First-principles data

[HSE06 hybrid DFT] NbCu3 in Pm-3m (remark: without LO-TO splitting): highest-frequency Γ mode without LO–TO splitting = 162 cm-1
[DFT (PBEsol)] scheelite-type YVO4 in I41/a, -3% biaxial strain in the (100) plane, other dimensions held (remark: without LO-TO splitting): highest-frequency Γ mode without LO–TO splitting = 867 cm-1 [observed: unstrained YVO4 (I41/a): highest zone-centre phonon = 829 cm⁻¹ (Raman)]
[HSE06 hybrid DFT] dinickel germanide (Ni2Ge) in P6_3/mmc, +2% biaxial strain in the (0001) plane, other dimensions held (remark: without LO-TO splitting): highest-frequency Γ mode without LO–TO splitting = 265 cm-1
[DFT (PBEsol)] Ag4TiTe4 in I-42m, -4.5% biaxial strain in the (110) plane, other dimensions held (remark: without LO-TO splitting): highest-frequency Γ mode without LO–TO splitting = 279 cm-1
[r2SCAN meta-GGA] HfRhPtAu in Pmmm (remark: without LO-TO splitting): highest-frequency Γ mode without LO–TO splitting = 193 cm-1
[r2SCAN meta-GGA] Cs2KRbCa4Sb4 in I4mm, -1% uniaxial strain along [100] (remark: without LO-TO splitting): highest-frequency Γ mode without LO–TO splitting = 227 cm-1
[MACE-MPA-0 (machine-learned potential)] rhombohedral bismuth ferrite, -1.5% uniaxial strain along [0001], other dimensions held (remark: without LO-TO splitting): highest-frequency Γ mode without LO–TO splitting = 537 cm-1 [observed: unstrained BiFeO3 (rhombohedral R3c): highest zone-centre phonon = 525 cm⁻¹ (bulk sample, E mode, Raman spectroscopy)]
[HSE06 hybrid DFT] chromium tetraboride (CrB4) in Immm (remark: without LO-TO splitting): highest-frequency Γ mode without LO–TO splitting = 1001 cm-1
[SevenNet-0 (machine-learned potential)] CrPt2Ni2 in C2/m, on the lattice of WPt2Ni2 (remark: doubtful: it relaxed to a cell whose proportions differ from the given one's by over 8%; without LO-TO splitting): highest-frequency Γ mode without LO–TO splitting = 201 cm-1
[DFT (PBEsol)] Ga3In2N4Sb in Imm2 (remark: without LO-TO splitting): highest-frequency Γ mode without LO–TO splitting = 652 cm-1
[r2SCAN meta-GGA] Al3AsSb2 in Imm2, at 1.5 GPa (remark: without LO-TO splitting): highest-frequency Γ mode without LO–TO splitting = 357 cm-1
[DFT (PBEsol)] RbAgAu2Se2 in C2/m (remark: without LO-TO splitting): highest-frequency Γ mode without LO–TO splitting = 254 cm-1